Computed values

Crystal	Space group	Case	experiment	Theory	Result
Sr2CoO3Cl	P21/m	-	-	r2SCAN+U+rVV10	volumetric mass density 4.88 g/cm3
Na2Fe5O7	C2, #5	-	-	r2SCAN	calculated direct band gap 0.47 eV
YbAs2O4Cl	P21/c	-	-	r2SCAN	average volume per atom 14.6 Å³ per atom
La2WO6	P-3m1, #164	-	-	PBE	volumetric mass density 8.13 g/cm3; energy relative to competing phases 150 meV per atom; crystal binding energy relative to isolated atoms 6.84 eV atom⁻¹
BaBiO3	Pm-3m	-	BaBiO3 (orthorhombic): density = 7.88 g/cm³	HSE06	volumetric mass density 7.92 g/cm3
LiSi4C2N3	C222_1, #20	-	-	r2SCAN	magnetic moment 0.00 μB per atom
SrRh3B2	P6/mmm, #191	-	-	r2SCAN	calculated bandgap 0.00 eV
K2NaInP2	Ibam, #72	-	K2NaInP2 (phase not stated): density = 2.813 g/cm³ (orthorhombic, X-ray density)	HSE06	calculated direct band gap 1.81 eV; volumetric mass density 2.80 g/cm3; energy relative to competing phases -59 meV per atom
RhSb	Pnma, #62	no spin	RhSb (MnP type, Pnma): density = 10.27 g/cm³ (bracketed value, consistent with X-ray cell)	r2SCAN	volumetric mass density 10.01 g/cm3; crystal binding energy relative to isolated atoms 4.52 eV atom⁻¹; DOS at EF 0.37 per eV per atom
Na2MgSn	P6_3/mmc, #194	-	-	HSE06	calculated direct band gap 0.50 eV; calculated electronic band gap Eg with SOC included 0.12 eV
Fe2Sc3B3O12	Ia-3d, #230	-	-	r2SCAN+U	enthalpy of formation -2.84 eV atom⁻¹
elpasolite caesium sodium bismuth chloride	-	-	-	DD-r2SCANH with spin-orbit coupling	offset of the lowest direct gap above the band gap computed with DD-r²SCANH 0.35 eV
CoCr2Br6	Pnn2, #34	-	-	r2SCAN+U+rVV10	volumetric mass density 4.74 g/cm3
LiSiBO4	Pc, #7	-	LiSiBO4 (I-4): volume = 9.29 Å³/atom (diffraction)	r2SCAN	average volume per atom 9.4 Å³ per atom
Li9Fe5O14	C2	-	-	r2SCAN+U	volumetric mass density 3.88 g/cm3; energy relative to competing phases 17 meV per atom
Lu2YO3F3	P-3m1, #164	-	-	HSE06	calculated direct band gap 6.72 eV